PtVGeSi (Pm), -3% biaxial strain in the (001) plane by GGA-PBEsol → longest Pt bond length in the first coordination shell 3.163 Å, strain perpendicular to the (001) plane 3.146 %
ordered Hf0.5Zr0.5O2 (P-4m2) by PBE+rVV10L → formation enthalpy -3.6 eV/atom
Sn2FeMn5 (Amm2), pressure: 10 GPa by r²SCAN → net magnetic moment μ 1.5 Bohr magnetons per atom
ordered Sn0.2Si0.8 (Cm), -2.4% equibiaxial strain in (001) by GFN1-xTB (tight binding) → total energy per atom referenced to zero strain 12.81 meV/atom, average in-plane stress (σxx + σyy)/2 (tensile > 0) -3.537 GPa
ZnSiN2 (P-6m2) by LDA → density of states N(E) averaged over approximately EF ± 0.2 eV 0.272 states/eV per atom, mean carrier speed at the Fermi energy 5.168 10⁵ m/s, single-crystal elastic constant C11 337.0 GPa, single-crystal elastic constant C12 384.8 GPa, single-crystal elastic constant C13 3.70 GPa, single-crystal elastic constant C33 158.4 GPa
ordered HgS0.2Te0.8 (R3m) by LDA → density of states N(E) averaged over approximately EF ± 0.2 eV 0.048 states/eV per atom
Si2GeO6 (C2), +1.5% equibiaxial strain in (001) by HSE06@PBE → theoretical band gap 6.4 eV
ZrNiLi2O4 (C2/m), uniaxial [010] strain of -2.4%, laterally clamped by GGA-PBE → CBM effective mass 2.41 m_e
Ga3In4Sb7 (R3m), R3m atomic arrangement with 14% mixed pairs by SCAN (remark: doubtful: it includes the strain energy of another functional's geometry) → formation enthalpy -0.1 eV/atom
body-centered cubic Nb, +1.5% equibiaxial strain in (001) by GFN1-xTB (tight binding) → mean atomic volume 19 Å³/atom [expt.: unstrained Nb (Im-3m): volume 18.56 Å³/atom (diffraction)]
In3P2As (Cm), Cm atomic arrangement with 50% mixed pairs by PET-OMAD-S (machine-learned potential) → mean atomic volume 26 Å³/atom
MoO3, isolated sheet, strained +1% along both in-plane axes by LDA → valence band maximum below the vacuum level 8.8 eV